{"formula": "cubic VRhSb", "sg": "F-43m, #216", "case": "at 2.5 GPa", "xc": "GGA-PBEsol", "calculated band-gap energy [eV]": 0.00}
{"formula": "monoclinic Zr2PbGeS6Se2", "sg": "Cm, #8", "case": "at 3 GPa", "xc": "HSE06+D3(BJ)", "calculated band-gap energy [eV]": 0.93}
{"formula": "monoclinic K2Cd2OSe2", "sg": "C2/m, #12", "case": "-1.5% biaxial strain in the (010) plane", "xc": "r²SCAN", "calculated band-gap energy [eV]": 1.94}
{"formula": "cubic MgY3C", "sg": "Pm-3m, #221", "case": "+1% uniaxial strain along [110]", "xc": "HSE", "calculated band-gap energy [eV]": 0.00}
{"formula": "chalcopyrite cadmium tin phosphide", "sg": "I-42d, #122", "experimental value": "band gap = 1.17 eV (chalcopyrite, direct, lowest interband transition A)", "xc": "r²SCAN", "calculated band-gap energy [eV]": 0.78}
{"formula": "orthorhombic TiCuAl", "sg": "Imma, #74", "xc": "optB88-vdW", "calculated band-gap energy [eV]": 0.00}
{"formula": "CdI2-type SiS2", "sg": "P-3m1", "case": "+1% uniaxial strain along [11-20]", "xc": "ωB97X", "calculated band-gap energy [eV]": 6.77}
{"formula": "cubic TiRuAl2", "sg": "Fm-3m, #225", "xc": "r²SCAN+D3(BJ)-ATM", "calculated band-gap energy [eV]": 0.00}
{"formula": "IrPt3Rh4", "sg": "R-3m", "xc": "HSE03", "calculated band-gap energy [eV]": 0.00}
{"formula": "orthorhombic Mg3HgSSe3", "sg": "Amm2, #38", "xc": "GW (G0W0 from r²SCAN)", "calculated band-gap energy [eV]": 2.59}
{"formula": "hexagonal Ta2RhAl3", "sg": "P63/mmc, #194", "xc": "r²SCAN", "calculated band-gap energy [eV]": 0.00}
{"formula": "hexagonal Ca2PtAuP2", "sg": "P-6m2, #187", "case": "+3% biaxial strain in the (001) plane", "xc": "HSE", "calculated band-gap energy [eV]": 0.00}
{"formula": "orthorhombic HgCd2Sn2Te5", "sg": "Imm2, #44", "xc": "HSE", "calculated band-gap energy [eV]": 0.00}
{"formula": "orthorhombic Be2Hg2STe3", "sg": "Pmm2, #25", "xc": "evGW0@r²SCAN", "calculated band-gap energy [eV]": 1.14}
{"formula": "cubic TaNb6Ag", "sg": "Pm-3, #200", "xc": "HSE", "calculated band-gap energy [eV]": 0.00}
{"formula": "orthorhombic MgCdB4", "sg": "Pmmm, #47", "xc": "WC", "calculated band-gap energy [eV]": 0.00}
{"formula": "tetragonal Ca4BiTe2Br", "sg": "I4/mmm, #139", "xc": "GAM", "calculated band-gap energy [eV]": 1.20}
{"formula": "orthorhombic SbNS2Cl6", "sg": "Immm, #71", "case": "at 2 GPa", "xc": "HSE06+D3", "calculated band-gap energy [eV]": 2.61}
{"formula": "PtGe2", "sg": "Pnnm", "case": "+1% biaxial strain in the (001) plane", "experimental value": "unstrained PtGe2 (Pnnm): band gap = 0 eV (metallic, no gap)", "xc": "HISS", "calculated band-gap energy [eV]": 0.00}
{"formula": "rhombohedral CsKH2", "sg": "R3m, #160", "xc": "DD-RSH-CAM", "calculated band-gap energy [eV]": 5.24}
{"formula": "tetragonal LaRhSi3", "sg": "I4mm, #107", "experimental value": "band gap = 0 eV (tI10 (BaNiSn3 type), a metal, no gap)", "xc": "HSE", "calculated band-gap energy [eV]": 0.00}
{"formula": "trigonal MoPtTe4", "sg": "P-3m1, #164", "xc": "LDA", "calculated band-gap energy [eV]": 0.00}
{"formula": "rhombohedral SnCdS2", "sg": "R-3m, #166", "xc": "HSE", "calculated band-gap energy [eV]": 0.84}
{"formula": "PbTi4O9", "sg": "C2", "case": "on the lattice of PbGe4O9", "xc": "vdW-DF3-opt2", "calculated band-gap energy [eV]": 2.98}
{"formula": "rhombohedral Ca2MgSi3", "sg": "R-3m, #166", "xc": "HSE", "calculated band-gap energy [eV]": 0.00}
{"formula": "rhombohedral germanium phosphide", "sg": "R3m, #160", "experimental value": "GeP (C2/m): band gap = 0.9 eV", "xc": "HSE", "remark": "doubtful", "calculated band-gap energy [eV]": 0.42}
{"formula": "trigonal B6P2AsSb3", "sg": "P3m1, #156", "case": "-1.6% biaxial strain in the (10-10) plane", "xc": "HSE", "calculated band-gap energy [eV]": 0.38}
{"formula": "orthorhombic Nb2Pd", "sg": "Fmmm, #69", "case": "+0.5% biaxial strain in the (100) plane", "xc": "OFR2", "calculated band-gap energy [eV]": 0.00}
{"formula": "monoclinic Pb3Zn2SeSTe3", "sg": "Cm, #8", "xc": "HSE", "calculated band-gap energy [eV]": 1.01}
{"formula": "tetragonal MgHgZn2Se4", "sg": "P-4m2, #115", "case": "-4.5% biaxial strain in the (001) plane, other dimensions held", "xc": "HSE", "calculated band-gap energy [eV]": 1.90}
{"formula": "monoclinic In6SbAs5", "sg": "Cm, #8", "xc": "r²SCAN+SOC", "calculated band-gap energy [eV]": 0.00}
{"formula": "tetragonal Mg3Ca", "sg": "I4/mmm, #139", "case": "on the lattice of Mg3Y", "xc": "HSE", "calculated band-gap energy [eV]": 0.00}